DFT results

## galena (PbS) (space group Fm-3m)
PBEsol results
calculated bandgap energy: 0.2 eV
lab value: band gap = 0.4 eV (galena)

## ordered PbS₀.₅Se₀.₅(112̄0) surface (space group P3m1), 10.1-Å-thick slab
HSE06 results
calculated bandgap energy: 2.0 eV
lab value: bulk PbS0.5Se0.5 (alloy, Fm-3m): band gap = 0.33 eV (300 K)

## SiO₂(110) surface (space group I4̄), 12.5-Å-thick slab
PBE0@PBE results
calculated bandgap energy: 6.3 eV
lab value: bulk SiO2 (hexagonal, P3121): band gap = 8.9 eV (direct)

## K₃Au₃Sb₂ (space group R3̄m)
r2SCAN+D4 results
calculated bandgap energy: 1.3 eV

## corundum-type In₂O₃(0001) surface (space group R3̄c), 7.4-Å-thick slab
HSE06@PBE results
calculated bandgap energy: 3.0 eV
lab value: bulk In2O3 (corundum (α), R-3c): optical gap = 3.7 eV

## ordered Hf₂.₅Ti₀.₅MoN₂ (space group C2)
PBEsol results
calculated bandgap energy: 0.0 eV

## ScGaO₃ (space group R32)
PBEsol results
calculated bandgap energy: 3.6 eV

## KO₃Br(112̄0) surface (space group R3m), 8.9-Å-thick slab
PBEsol results
calculated bandgap energy: 4.2 eV

## SiC3 (space group C2)
GFN1-xTB (tight binding) results
calculated bandgap energy: 1.4 eV

## tetragonal gamma-LiAlO₂(001) surface, 9.4-Å-thick slab
HSE06@PBE results
calculated bandgap energy: 5.5 eV

## zincblende CdS
r2SCANh results
calculated bandgap energy: 2.2 eV
lab value: band gap = 2.4 eV (sphalerite)

## ordered BeCd₀.₅Zn₀.₅Te₁.₅Se₀.₅(010) surface (space group Cm), 6.2-Å-thick slab
PBEsol results
calculated bandgap energy: 1.5 eV